Simulation summary

formula  space group  system  theory  mean atomic volume [Å^3/atom]  expt.
S5SeSn3  Cm  -  r2SCAN+D3(BJ)  24  -
Sr2CdSb2  Cmc21  -0.5% uniaxial strain along [001]  AM05  33  -
Zr3ScAu4 intermetallic  I4mm  -  HSE06  20  -
NbMo4Pt2Al intermetallic  P-4m2  -  r2SCAN+SOC  16  -
Nb2N (diniobium nitride)  R-3m  -  r²SCAN  14  -
BiSb3Te6  R3m  -  r2SCAN+rVV10  33  -
BiGaO2S  P4mm  -  MACE-MPA-0 (machine-learned potential)  16  -
ScAuZnAl  F-43m  -  GGA-PBEsol  17  -
BaSi (barium monosilicide)  Cmcm  -  HISS  31  volume = 30.97 Å³/atom (diffraction)
Co4Rh intermetallic  I4/m  under biaxial strain of +2% in the (001) plane  HSE06  12  -
CaCl2-type ruthenium dioxide  Pnnm  -  TM  11  RuO2 (P42/mnm): volume = 10.45 Å³/atom (diffraction)
Na2SrPbCl6  R3  -  GGA-PBEsol  28  -
AuPd4 intermetallic  I4/mmm  -  PET-MAD-S 1.6 (machine-learned potential)  16  -
silver aluminum gallium sulfide (Ag2AlGaS4)  I-4  -  r²SCAN  21  -
AsGeNi2Y  Fmm2  -  r²SCAN  16  -
TaV2C2  R-3m  -  AM05  11  -